Calculated properties

compound & space group & system & functional & cell volume per atom [Å3/atom] & expt. \\
\hline
CoPtAl & F-43m & - & DFT-LDA & 15.4 & - \\
BC2N & Pmm2 & +4.5% uniaxial strain along [010] & DFT (PBE) & 6.2 & - \\
CoPtNi2Si4 & Pm & -2% uniaxial strain along [001] & DFT (PBEsol) & 12.4 & - \\
BaPbTi$_{2}$O$_{6}$ & I4mm, #107 & - & PBE+U & 13.9 & - \\
Pb4S2SeTe & Pm & - & rev-vdW-DF2 & 29.6 & - \\
ZrTaC$_{2}$ & R$\bar{3}$m, #166 & - & DFT (PBEsol) & 11.8 & - \\
L12 TaIr$_{3}$ & - & - & DFT (PBE) & 15.0 & volume 14.70 Å³/atom (diffraction) \\
IrNi2Au & Pmmm & at 1.5 GPa & DFT (PBE) & 13.5 & - \\